GaAlSb2 (gallium aluminum antimonide) (P3m1, No. 156) by r2SCAN+D4 → volume 28.9 Å³ per atom
WO2Cl (P4/mmm, No. 123) by PET-OMat-S (machine-learned potential) → volume 18.8 Å³ per atom
HfWO5 (Pm), +2% biaxial strain in the (100) plane by PET-OMat-S (machine-learned potential) → volume 14.7 Å³ per atom
Pb5Zr3Ti2O15 (lead zirconium titanium oxide) (R3m, No. 160), (0001) in-plane biaxial strain of +1.2% by MACE-MPA-0 (machine-learned potential) → volume 14.6 Å³ per atom
Na2CdGe (F-43m) by r2SCAN+SOC → volume 21.0 Å³ per atom
Hf5SiN8 (F-43m, No. 216) by PET-OMat-S (machine-learned potential) → volume 12.5 Å³ per atom
PtGe2 (platinum germanide) (I4/mmm, No. 139) by PET-OMat-S (machine-learned potential) → volume 17.4 Å³ per atom [experimental value: PtGe2 (Pnnm): volume = 17.39 Å³/atom (diffraction)]
SiO2 (Ima2, No. 46), (100) in-plane biaxial strain of +2.25% by non-SCC DFTB (tight binding) → volume 17.3 Å³ per atom [experimental value: unstrained SiO2 (P3121): volume = 12.58 Å³/atom (diffraction)]
Pb2GaSbO6 (P4/mmm, No. 123) by SevenNet-l3i5 (machine-learned potential) → volume 13.0 Å³ per atom
W3VS2Se6 (P3m1, No. 156) by PBE+D3(BJ) → volume 19.0 Å³ per atom
SnGeSi2O8 (P1, No. 1) by DFT-PBE → volume 16.4 Å³ per atom
TaW3S4Se4 (P3m1, No. 156), [1-100] axis strained uniaxially by -0.5% by GFN1-xTB (tight binding) → volume 17.8 Å³ per atom
Ca6TiO8 (calcium titanium oxide) (Fm-3m, No. 225) by DFT-PBEsol → volume 13.8 Å³ per atom
nickeline (NiAs), (10-10) in-plane biaxial strain of +1% by DFT-PBEsol → volume 14.0 Å³ per atom [experimental value: unstrained NiAs (P63/mmc): volume = 14.07 Å³/atom (diffraction)]
MoW2O9 (molybdenum tungsten oxide) (Cmmm, No. 65) by DFT-PBEsol → volume 14.9 Å³ per atom
ZrPtSe4 (P2/m) by PBE+D3(BJ) → volume 22.2 Å³ per atom